Simulation summary

* BN (space group Cmc2_1), neutral boron self-interstitial, under +1% of biaxial strain in the (11-20) plane, 32-atom cell: rSCAN total spin moment m_s of the cell 1 Bohr magnetons, highest spin moment of any atom 0.408 Bohr magnetons
* alpha-LiAlO2: HSE06 calculated direct band gap 8.072 eV
* Sn3SiGe (space group Pm): r2SCAN energy of mixing ΔE_mix (reference states: Sn3Ge2 and Sn3Si2, both in space group Cm) 2.303 meV per atom
* Ge3Si2C (space group Imm2): r2SCAN volume 17.6 Å3/atom
* 6R-CaSi2 (space group R-3m): PBE+D3(BJ) (remark: doubtful: it includes the strain energy of another functional's geometry) ΔH_f -0.43 eV atom⁻¹ [experimental value: formation enthalpy -113.4 kJ/mol (6-layer polytype, powder, 298 K, Knudsen effusion mass spectrometry and microbalance)]
* InGaAlAs3 (space group Cm), (010) surface, 4.1 Å film: PBEsol EA 3.70 eV
* MgPb3O4 (space group P4mm), thallium substitutional on lead (site 3 of 3), 1 in 12: PBEsol0 (remark: doubtful) total spin moment m_s of the cell 0.250 Bohr magnetons, highest spin moment of any atom 0.042 Bohr magnetons
* Fe2SeTe (space group Pmmn): vdW-DF-cx (remark: doubtful: it includes the strain energy of another functional's geometry) ΔH_f 0.12 eV atom⁻¹
* In2GaAsP2 (010) surface (space group Cc), 6.2 Å film: r2SCAN+D3(BJ) ionization potential 5.44 eV
* ZrTaC2 (space group R-3m), neutral antisite zirconium on the tantalum sublattice, 28-atom cell, from the pure elements: PBEsol formation enthalpy -0.36 eV
* WMoSe4 (space group Pmma), S substituting for Se (next to 2 Mo and 1 W), 1 in 16: rev-vdW-DF2 (remark: doubtful: it includes the strain energy of another functional's geometry) substitution energy E_sub -0.70 eV
* Cd2AsBr (11-20) surface (space group P3m1), 9.0 Å film: PBE+D3 ionization potential 5.14 eV
* InGaSe2 (space group P-3m1), under -1.2% of biaxial strain in the (0001) plane: B3LYP calculated maximum bandgap in the neighbourhood of the Fermi energy 1.836 eV, calculated gap between the highest occupied and lowest unoccupied levels 1.836 eV
* zinc blende SiGe: HSE03 calculated band gap E_g 0.97 eV [experimental value: Si0.5Ge0.5 (alloy, amorphous): optical gap 1.45 eV (film, hydrogenated a-Si,Ge:H, about 50 at.% Ge, glow discharge, Tauc plot)]
* Ba2PtAuAs2 (space group P-6m2): PBE ΔH_f -0.97 eV atom⁻¹
* HgZnSeTe (11-20) surface (space group P3m1), 6.5 Å film: PET-OMAD-S (machine-learned potential) surface energy 0.23 J/m2